DFT-PBEsol predicts that Li2ZrN2 (P-3m1) (+1.5% uniaxial strain along [11-20]) has a calculated min. direct gap of 2.380 eV.
MACE-MPA-0 (machine-learned potential) predicts that PdNiGe2 (Pmn21) (+1% uniaxial strain along [001]) has a cell volume per atom of 15.2 Å³/atom.
hybrid DFT (HSE06) gives PbSi$_{2}$N$_{4}$ (Cc) (on the lattice of GeSi2N4) a calculated min. direct gap of 3.192 eV.
PET-OMat-S (machine-learned potential) predicts that cubic SrF2 (Fm-3m) (+1% biaxial strain in the (110) plane, other dimensions held) has a ΔE vs. the undeformed cell of 1.574 meV/atom and an average in-plane normal stress (+ tensile, − compressive) of 1.463 GPa.
DFT-PBE gives AlTaO$_{4}$ (Cmc2$_{1}$) a calculated energy band gap of 3.46 eV.
CHGNet 0.3.0 (machine-learned potential) gives TiNBr (Cmmm) (at 6 GPa) (remark: doubtful: it relaxed to a cell whose proportions differ from the given one's by over 8%) a cell volume per atom of 16.4 Å³/atom. Experimentally, TiNBr (Pmmn) at ambient pressure has a volume of 18.26 Å³/atom (diffraction).
PW91 gives Y$_{2}$PtZn (P4/mmm) (+1% biaxial strain in the (001) plane, other dimensions held) an electronic density of states near the Fermi level (within about 0.2 eV) of 0.595 states/eV per atom and a mean Fermi speed of 4.681 10⁵ m/s.
DFT-PBE predicts that Y$_{2}$ScAlO$_{6}$ (P4/mmm) has an enthalpy of formation of -3.12 eV/atom.
DFT (LDA) gives GeBi$_{2}$SeTe$_{3}$ (Imm2) a cell volume per atom of 30.7 Å³/atom.
DFT-PBE predicts that HfSnSe$_{4}$ (P-4m2) has an electronic density of states near the Fermi level (within about 0.2 eV) of 0.190 states/eV per atom.
WC predicts that Ga3P2As (I-4m2) has a calculated energy band gap of 0.93 eV.
DFT-PBE gives ordered Al$_{1.5}$Ga$_{0.5}$O$_{3}$ (R32) (R32 order with 46% unlike pairs) a D$_{calc}$ of 4.530 g/cm³, an avg. NN distance r$_{NN}$ of 1.881 Å, a unit-cell parameter a of 4.864 Å and a c lattice constant of 26.47 Å.
GFN1-xTB (tight binding) predicts that 2H-WSe$_{2}$ (P6$_{3}$/mmc) (-0.75% biaxial strain in the (0001) plane) has a lowest Γ-point phonon frequency excluding acoustic modes (imaginary reported as negative) of 24.25 cm⁻¹.
PBEsol+D3 predicts that InSbSe$_{3}$ (R3m) (+0.75% biaxial strain in the (0001) plane) has a calculated energy band gap of 0.35 eV. In the lab, unstrained InSbSe3 (α, orthorhombic) shows a band gap of 1.1 eV.
rVV10 predicts that WReS$_{4}$ (P-6m2) (at 1 GPa) has a spin polarization around the Fermi energy of 21.17 % and a largest single-site spin moment (m$_{max}$) of 0.332 μB.
DFT-PBEsol predicts that zinc-blende TaC (+6.75% shear strain between [001] and [110]) has a lowest Γ-point phonon frequency excluding acoustic modes (imaginary reported as negative) of 627.4 cm⁻¹.